Simulation summary

Task: estimate the CHGNet 0.3.0 (machine-learned potential) result for tetragonal CdZnLi$_2$P$_2$ (space group P-4m2, #115).
Answer: lowest optical-branch frequency at the BZ center (negative for an imaginary mode) 56.52 cm⁻¹

Task: estimate the PBE+U result for Mn2Tl2O5 (space group Cmc21).
Answer: atomic volume 13.3 Å³/atom

Q: What does RPBE give for orthorhombic Ti$_3$NbSi$_8$ (space group Pmm2, #25)?
A: The E$_f$ is -0.49 eV/atom.

Q: What does PBE give for monoclinic Ga$_2$In$_2$AsPSb$_2$ (space group Pm, #6)?
A: The E$_f$ is -0.16 eV/atom.

Task: estimate the PBEsol result for orthorhombic Al$_4$PAs$_2$Sb (space group Pmm2, #25).
Answer: reciprocal of the direction-averaged inverse hole effective mass 0.345 mₑ, arithmetic mean of the Voigt and Reuss shear moduli 37.59 GPa and E$_{Hill}$ 95.59 GPa

Task: estimate the PBE result for rhombohedral ScLuYLaO$_6$ (space group R3, #146).
Answer: calculated minimum direct band gap 4.021 eV

Task: estimate the AM05 result for Li2TaNbO6 (space group R3) (+0.8% biaxial strain in the (0001) plane).
Answer: reciprocal of the direction-averaged inverse hole effective mass 2.056 mₑ, strain energy per atom 0.879 meV atom⁻¹ and mean in-plane stress (negative in compression) 1.639 GPa

Task: estimate the PBEsol result for cubic Ag$_6$NBr$_3$ (space group Fm-3m, #225).
Answer: ρ 7.018 g cm⁻³, mean NN distance 2.432 Å, a-axis length 9.483 Å and first-shell ⟨d⟩ at the Ag site 2.143 Å

Q: What does PBE give for HfWO5 (space group Pm) (+1.5% uniaxial strain along [100])?
A: The atomic volume is 14.1 Å³/atom.

Q: What does PBEsol give for monoclinic NiCo$_2$FeB$_2$ (space group Cm, #8) (biaxial ε$_∥$ = +1%, (010) plane)?
A: The atomic volume is 8.6 Å³/atom.

Experiment gives Mg3Sb2 (P-3m1) a bulk modulus of 36.4 GPa (resonant ultrasound spectroscopy).
Q: What does PBEsol give for alpha-Mg$_3$Sb$_2$?
A: The bulk modulus B is 46 GPa.

Q: What does SCC-DFTB (tight binding) give for Ag (space group Fm-3m) (at 9 GPa)?
A: The DOS near E$_F$ (about ±0.2 eV) is 0.315 states/eV per atom and the mean carrier speed at the Fermi energy is 12.14 10⁵ m/s.